DFT results

Calculations on SrCa2Ga3Ge3H3 (R3) with SevenNet-0+D3(BJ) (machine-learned potential) yield an atomic volume of 17.5 Å^3/atom.
With PBE, we obtain for Ag1 Li2 Na1 S2 (No. 115) an atomic volume of 18.9 Å^3/atom.
With PBE, we obtain for Al4 As3 P1 (No. 8) an atomic volume of 22.8 Å^3/atom.
Experimentally, MgS (Fm-3m) has a volume of 17.61 Å³/atom (diffraction). Calculations on B1 MgS with PBE yield an atomic volume of 17.8 Å^3/atom.
When Au (Fm-3m) is measured, the volume is 16.96 Å³/atom (diffraction). Calculations on face-centered cubic Au with PBE yield an atomic volume of 17.9 Å^3/atom.
As measured, Cd2As2O7 (C2/m) has a volume of 13.55 Å³/atom (293 K, diffraction). With MACE-MPA-0 (machine-learned potential), we obtain for thortveitite-type Cd2As2O7 (No. 12) an atomic volume of 14.5 Å^3/atom.
Calculations on Sn3Si5 (Cm) with PET-MAD-S 1.6 (machine-learned potential) yield an atomic volume of 25.2 Å^3/atom.
Calculations on BiNbSe4 (Pmn21) with PBE+D3(BJ) yield an atomic volume of 25.5 Å^3/atom.
Calculations on Mo2 Nb2 W1 (No. 12) with PET-MAD-S 1.6 (machine-learned potential) yield an atomic volume of 16.7 Å^3/atom.
With PBEsol, we obtain for PbBiSbO3S3 (P1) an atomic volume of 19.5 Å^3/atom.
With PET-OMAD-S (machine-learned potential), we obtain for In2Ga2AlAs5 (R3m) an atomic volume of 25.0 Å^3/atom.
With PBE, we obtain for Nb1 O14 Ta1 Y6 (No. 12) an atomic volume of 13.4 Å^3/atom.